InS (space group No. 194) / an optimally tuned hybrid with spin-orbit coupling / calculated band gap Eg: 2.03 eV; vs expt.: InS (β, orthorhombic, Pnnm): band gap = 2.07 eV (indirect)
Lu2GeTe (space group I41/amd) / HSE06 hybrid DFT / calculated band gap Eg: 0.00 eV
CaAg2Te2 (space group P-3m1) / G0W0 with spin-orbit coupling / calculated band gap Eg: 1.78 eV
PrIO5 (space group C2/c) / HSE06 hybrid DFT (remark: 4f levels left out) / calculated band gap Eg: 3.13 eV
Mg2ZnO3 (space group No. 164) / DD-r2SCANH with spin-orbit coupling / calculated band gap Eg: 6.58 eV
Ca16Al24Cr3MoO64 (space group No. 82) / HSE06 hybrid DFT / calculated band gap Eg: 4.13 eV
Cs2WO4 (space group No. 12) / HSE06 hybrid DFT / calculated band gap Eg: 6.48 eV
Y2Co2Al (space group No. 71) / r2SCAN+rVV10 / calculated band gap Eg: 0.00 eV
MnAsSe3 (space group No. 12) / HSE06 hybrid DFT / calculated band gap Eg: 1.54 eV
LaGeS3 (space group No. 14) / an optimally tuned hybrid with spin-orbit coupling / calculated band gap Eg: 3.22 eV
RaB2O4 (space group No. 60) / HSE06 hybrid DFT / calculated band gap Eg: 5.99 eV
Sc3InS6 (space group No. 15) / r2SCAN+rVV10 / calculated band gap Eg: 1.57 eV
Rb2Zn5Sb4 (space group Cmcm) / HSE06 hybrid DFT / calculated band gap Eg: 0.14 eV
Ca5Ac2 (space group I4/mmm) / r2SCAN meta-GGA / calculated band gap Eg: 0.00 eV
Ruddlesden-Popper Ba2ZrO4 (space group I4/mmm) / DD-r2SCANH with spin-orbit coupling / calculated band gap Eg: 5.65 eV
GaGeS3 (space group No. 162) / G0W0 with spin-orbit coupling / calculated band gap Eg: 2.16 eV
InSeS (space group P21/c) / DD-RSH-CAM with spin-orbit coupling / calculated band gap Eg: 2.20 eV
Zr23S32 (space group No. 1) / r2SCAN meta-GGA / calculated band gap Eg: 0.00 eV
Mg8In7SbSe16S4 (space group No. 156), start: HSE06 / GW (G0W0@HSE06) / calculated band gap Eg: 1.39 eV
Th4Si3S (space group Cmmm) / r2SCAN meta-GGA / calculated band gap Eg: 0.00 eV
Sr2Fe2O5 (space group Fmmm) / r2SCANh / calculated band gap Eg: 2.60 eV; vs expt.: Sr2Fe2O5 (Ima2): band gap = 2.0 eV (film, optical transmission edge)
B2S3 (space group Cmcm) / r2SCAN meta-GGA / calculated band gap Eg: 2.83 eV; vs expt.: B2S3 (phase not stated): band gap = 3.7 eV
ZrGeO4 (space group No. 113) / r2SCAN meta-GGA / calculated band gap Eg: 3.15 eV
Nd2SnTe (space group I41/amd) / r2SCAN meta-GGA (remark: 4f levels left out) / calculated band gap Eg: 0.00 eV